Computed values

formula & space group & system & method & remark & result & experiment \\
\hline
Sr2TiSnO6 & I4/m & (100) surface, 11.2 Å film & r2SCAN & - & VBM depth below vacuum 6.53 eV & - \\
MnFePtNi$_9$ & Amm2 & - & PBE & - & mean density of states in a window of roughly ±0.4 eV centred on E$_F$ 1.141 states/eV per atom; spin polarisation near the Fermi level -34.65 %; max. atomic spin moment m$_s$ 3.146 μB & - \\
ilmenite-type MnGeO3 & R-3 & Au substituting for Mn, 1 in 8 & revTPSS & - & total magnetization of the cell 4 μB; max. atomic spin moment m$_s$ 4.472 μB & - \\
In2Al3Sb5 & P1 & neutral In-on-Al antisite (site 1 of 3), 30-atom cell, from the pure elements & LDA & doubtful: it includes the strain energy of another functional's geometry & formation energy E$_f$ -0.06 eV & - \\
Co$_2$GeSi & C2/m & - & PBE & - & formation energy per atom -0.34 eV/atom & - \\
Sr$_2$Pb$_3$ & P4/mbm & - & optB88-vdW & - & mean atomic volume 36.4 Å^3/atom & volume = 34.18 Å³/atom (293 K, diffraction) \\
nickel (Ni) & - & - & revPBE & - & mean density of states in a window of roughly ±0.2 eV centred on E$_F$ 1.524 states/eV per atom; Fermi-surface average of v$_F$ 3.032 10⁵ m/s; spin polarisation near the Fermi level -78.38 %; max. atomic spin moment m$_s$ 0.650 μB & ordered moment = 0.6 μB (for Ni, reduced to saturation at 0 K) \\
V2MnFe & P4/mmm & (110) surface, 6.0 Å film & LDA & doubtful: it includes the strain energy of another functional's geometry & γ$_{surf}$ 3.41 J/m^2 & - \\
In2Ga2AlAs5 & R3m & - & PET-OMat-S (machine-learned potential) & - & formation energy per atom -0.30 eV/atom & - \\
2H-tantalum(IV) sulfide & P6$_3$/mmc & 2D form, thickness of 2 layers & PBE+D3(BJ) & - & mean nearest-neighbor separation 2.470 Å; thickness excluding van der Waals radii 9.034 Å; average spacing between adjacent layers 5.889 Å & - \\
Ta$_2$NbSi$_6$ & C222 & neutral Ta monovacancy, supercell size: 36 atoms, reference: pure elements & PBEsol & - & formation energy E$_f$ 3.66 eV & - \\
MoW$_2$Al & Imm2 & - & PET-MAD-S 1.6 (machine-learned potential) & - & compression modulus 210 GPa & - \\
niobium phosphide (NbP) & I4$_1$md & (110) facet, thickness t = 4.7 Å & PBE & - & γ$_{surf}$ 1.99 J/m^2 & - \\
TiSSe & P6$_3$mc & 2D form, 1-layer slab & r²SCAN+rVV10 & - & VBM depth below vacuum 6.48 eV & - \\
TaNb2Ru9 & P-3m1 & - & MACE-MPA-0 (machine-learned potential) & without LO-TO splitting & maximum zone-center phonon frequency (no LO-TO splitting) 189 cm^-1 & - \\
zinc-blende GaN & F-43m & P substituting for N, 1 in 27 & PBEsol & - & substitutional energy 2.37 eV & - \\
GaAlB2N4 & Cm & (010) surface, 4.2 Å film & PBE0@PBE & - & calculated E$_g$ (direct) 3.519 eV & - \\
MnZn & Pm-3m & neutral Mn vacancy, 32-atom cell & PBEsol & - & mean density of states in a window of roughly ±0.4 eV centred on E$_F$ 0.618 states/eV per atom; spin polarisation near the Fermi level -40.37 %; total magnetization of the cell 42.06 μB; max. atomic spin moment m$_s$ 2.923 μB & - \\
SiGe & Cm & Ga dopant on a Si site (site 4 of 5), 1 in every 15 substituted & PW91 & doubtful & calculated maximum gap around the Fermi energy 0.470 eV & Si0.5Ge0.5 (alloy, amorphous): optical gap = 1.43 eV (film, hydrogenated a-Si,Ge:H, about 50 at.% Ge, magnetron sputtered, Tauc plot) \\
VCo2Si & Fm-3m & (110) surface, 8.0 Å film & PBE & - & mean density of states in a window of roughly ±0.2 eV centred on E$_F$ 0.770 states/eV per atom; max. atomic spin moment m$_s$ 0.953 μB & - \\
PdPt$_3$Si$_4$ & Amm2 & - & PBE & - & mean density of states in a window of roughly ±0.4 eV centred on E$_F$ 0.171 states/eV per atom & - \\
(11$\bar{2}$0) δ1-molybdenum mononitride surface & - & thickness t = 8.5 Å & PBEsol & - & mean nearest-neighbor separation 2.107 Å; slab thickness d between the centres of the outermost atoms 6.997 Å; shortest nearest-neighbor distance 2.066 Å & - \\
(001) tetragonal γ-lithium aluminum oxide surface & - & thickness t = 4.7 Å & SevenNet-0 (machine-learned potential) & - & γ$_{surf}$ 1.54 J/m^2 & - \\
TaW$_7$N$_8$ & Pm & Bi dopant on a W site (site 1 of 7), 1 in every 14 substituted & r²SCAN+D3(BJ)-ATM & doubtful: it includes the strain energy of another functional's geometry & substitutional energy -0.09 eV & - \\
(110) Li$_2$ClF surface & P4/mmm & thickness t = 11.9 Å & PBE & doubtful: the cells may differ in a second way, such as a distortion that only some of them made, so their differences needn't come from the stated change & mean nearest-neighbor separation 2.157 Å; slab thickness d between the centres of the outermost atoms 10.25 Å; shortest nearest-neighbor distance 1.873 Å & - \\
Si5C3Sn2 & Cm & - & r2SCAN & - & mean atomic volume 15.8 Å^3/atom & - \\
(010) NbMnP surface & Pnma & thickness t = 7.1 Å & PBEsol & - & mean nearest-neighbor separation 2.371 Å; slab thickness d between the centres of the outermost atoms 5.498 Å; shortest nearest-neighbor distance 2.255 Å & - \\
W$_3$GeSi$_5$ & Fmm2 & - & SevenNet-l3i5 (machine-learned potential) & without LO-TO splitting & maximum zone-center phonon frequency (no LO-TO splitting) 465 cm^-1 & - \\
tin carbide (SnC) & P3m1 & (11$\bar{2}$0) facet, thickness t = 5.3 Å & PET-OMat-S (machine-learned potential) & - & γ$_{surf}$ 0.87 J/m^2 & - \\
In2SbAs & Cm & (010) surface, 20.1 Å film & LDA & doubtful: it includes the strain energy of another functional's geometry & γ$_{surf}$ 0.61 J/m^2 & - \\
B6P5As & Cm & - & PET-MAD-S 1.6+D3(BJ) (machine-learned potential) & - & formation energy per atom -0.45 eV/atom & - \\
AgCuAs₂S₂ & #31 & - & PET-OMAD-S (machine-learned potential) & - & lowest optical phonon frequency at Γ (imaginary shown as negative) 17.77 cm^-1 & - \\